{"compound": "monoclinic TiSSe", "space_group": "P21/m", "method": "PBE+D3(BJ)", "volume per atom [Å³ per atom]": 19.3}
{"compound": "CsCl-type LaZn", "space_group": "Pm-3m", "method": "PET-MAD-S 1.6 (machine-learned potential)", "volume per atom [Å³ per atom]": 26.2, "measured": "volume = 26.37 Å³/atom (diffraction)"}
{"compound": "TlGaSeTe", "space_group": "P-6m2", "method": "PET-OMat-S+D3(BJ) (machine-learned potential)", "volume per atom [Å³ per atom]": 29.7}
{"compound": "trigonal In5BN6", "space_group": "P31m", "method": "r²SCAN", "volume per atom [Å³ per atom]": 13.5}